Computed values

Q: What does r2SCAN give for MgCu2SiSeTe3 (Cm) (+2.25% (001) biaxial strain, out-of-plane dimension fixed)?
A: The E_strained − E_unstrained is 9.651 meV per atom and the direction-averaged in-plane stress σip (positive for tension) is 2.488 GPa.

Task: estimate the r2SCAN result for SrAu2As2 (I4/mmm).
Answer: ρ 9.457 g cm⁻³, average nearest-neighbor distance ⟨dNN⟩ 2.796 Å, length of lattice vector a 4.392 Å, lattice parameter c 11.50 Å and ⟨d⟩ from the Au site to its 4 NNs 2.700 Å

Task: estimate the PBEsol result for aluminium monoxycarbide (I-42d) (uniaxially strained by -2% along [100]).
Answer: lowest zone-center optical phonon frequency (negative if imaginary) 261.0 cm-1, κl,avg (300 K) 44.21 W/mK, phonon thermal conductivity perpendicular to the c-axis at room temperature 42.25 W/mK, κL along the c axis at room temperature 48.12 W/mK and average lattice thermal conductivity of the isotopically pure crystal at room temperature 44.27 W/mK

Q: What does HSE06 give for ordered In0.75Al0.25Sb0.75As0.25 (Pmm2)?
A: The lowest zone-center optical phonon frequency (negative if imaginary) is 39.10 cm-1.

Q: What does r2SCAN give for Ca2YSe3 (C2/m)?
A: The calculated bandgap is 0.00 eV.

Task: estimate the PET-OMAD-S (machine-learned potential) result for NbMoCuAl3 (R3m).
Answer: V/N 14.3 Å³/atom

Q: What does evGW@r²SCAN give for Sr2CN2BrI (Cm)?
A: The calculated direct band gap is 6.995 eV.

Task: estimate the r2SCAN result for NaInZrF6 (P312) (with the lattice vectors of NaInTiF6).
Answer: average nearest-neighbor distance ⟨dNN⟩ 2.110 Å and ⟨d⟩ from the Zr site to its 6 NNs 2.012 Å

Task: estimate the HSE06 result for CuPt4 (I4/m) (biaxially strained by -1.6% in the (001) plane).
Answer: V/N 14.5 Å³/atom

Q: What does PET-OMAD-S (machine-learned potential) give for Cu3Si2 (R-3m)?
A: The incompressibility is 130 GPa.

Q: What does vdW-DF-cx give for BaSrTa2O6 (P4/mmm) (+1.2% shear strain between [001] and [110])?
A: The density of states within about 0.2 eV of the Fermi energy is 0.238 states/eV per atom, the E_strained − E_unstrained is 0.402 meV per atom and the shear stress τ is 0.834 GPa.

Q: What does HSE06 give for Sc2AlN3 (I4/mmm) (uniaxial strain ∥ [001]: +2.25%, transverse dimensions constant)?
A: The calculated bandgap is 1.41 eV.

Q: What does LDA give for BC8 elemental silicon?
A: The V/N is 17.6 Å³/atom.
As measured, it has a volume of 18.26 Å³/atom (diffraction).

Task: estimate the r2SCAN result for Ba2Pt3 (R-3m).
Answer: formation energy per atom -0.81 eV atom⁻¹

Q: What does HISS give for Ti3AuN (Pm-3m) (biaxially strained by +1% in the (001) plane) (remark: doubtful: the cells may be in different spin or electronic states, so their differences needn't come from the stated change)?
A: The magnetic moment is 0.31 μ_B/atom.

Task: estimate the PET-OMAD-S (machine-learned potential) result for ordered Ta2W0.5Mo0.5Ru (Amm2).
Answer: formation energy per atom -0.30 eV atom⁻¹

Task: estimate the r2SCAN result for GaAl2As3 (I-4m2) (biaxially strained by +2.4% in the (110) plane).
Answer: V/N 23.4 Å³/atom

Task: estimate the PET-OMat-S (machine-learned potential) result for ordered Ga0.75Al0.25P0.5As0.5 (Fmm2).
Answer: formation energy per atom -0.41 eV atom⁻¹

Q: What does RPA@r²SCAN give for copper aluminium disulphide (P63/mmc)?
A: The formation energy per atom is -1.01 eV atom⁻¹.

Q: What does PBEsol+DMFT give for CoIr2Si6 (P-3m1)?
A: The maximum long-time d-shell magnetic moment in the paramagnetic phase is 0.048 Bohr magnetons, the largest instantaneous d-electron local moment is 1.290 Bohr magnetons and the m*/m_band is 1.036.

Q: What does r2SCAN give for In4BSb5 (R3m) (remark: without LO-TO splitting)?
A: The highest phonon wavenumber at q = 0 (without LO–TO splitting) is 517 cm-1.

Task: estimate the r2SCAN result for akimotoite (magnesium metasilicate) (R-3) (uniaxially strained by +1.5% along [0001]).
Answer: E_strained − E_unstrained 1.992 meV per atom and uniaxial stress (tension positive) 5.282 GPa

Q: What does SevenNet-0 (machine-learned potential) give for TlHHfF6 (P1)?
A: The incompressibility is 10 GPa.

Q: What does SCAN give for Os2B3 (P63/mmc)?
A: The formation energy per atom is -0.21 eV atom⁻¹.